| Crystal | Space group | System | Method | Remark | Result | experiment |
|---|---|---|---|---|---|---|
| CsNbO$_{3}$ | Amm2, No. 38 | - | TPSS | doubtful | directional harmonic mean hole mass ⟨1/m$_{h}$*⟩⁻¹ 3.892 m₀ | - |
| B2AlSb3 | P3m1 | - | PET-MAD-S 1.6 (machine-learned potential) | - | cell volume per atom 21.5 Å^3/atom | - |
| MoSi2-type Hf$_{2}$Cu | I4/mmm, No. 139 | (001)-plane biaxial strain: +1.6%, cell clamped out of plane | r2SCAN+SOC | - | mean density of states in a window of roughly ±0.2 eV centred on E$_{F}$ 0.479 states/eV per atom; average Fermi velocity 3.661 10⁵ m/s | - |
| Bi$_{3}$SbTe$_{6}$ | - | two-dimensional (2D) nanosheet, under an in-plane biaxial strain of -2.4% | HSE06 | - | calculated direct gap E$_{g}$,dir 1.574 eV | - |
| rhombohedral GeSe | R3m, No. 160 | - | PBE | - | cell volume per atom 23.5 Å^3/atom | GeSe (Pnma): volume 22.91 Å³/atom (diffraction) |
| RuBiFe$_{2}$O$_{6}$ | R3, No. 146 | - | PET-OMat-S (machine-learned potential) | not the ground state | lowest optical phonon frequency at Γ (imaginary shown as negative) 99.17 cm-1 | - |
| Co$_{2}$Cr$_{3}$NiO$_{8}$ | R-3m, No. 166 | - | PBE+U | - | cell volume per atom 10.6 Å^3/atom | - |
| ordered In$_{0.5}$Al$_{0.5}$Bi | P-4m2, No. 115 | biaxial ε$_{∥}$ = +2.4%, (001) plane | revPBE | - | cell volume per atom 38.1 Å^3/atom | - |